At the r2SCAN+D3(BJ) level, MgZnO2 in P3m1 shows a theoretical smallest valence-to-conduction band gap at the same k-point of 2.306 eV. Experimentally, MgZnO2 (alloy, P63mc) has a band gap of 4.5 eV (film).

At the HSE06+D3(BJ) level, hexagonal C6N6O3 in P6_3/m, #176 shows a min. optical phonon freq. at Γ (imag. as negative) of 57.48 cm-1.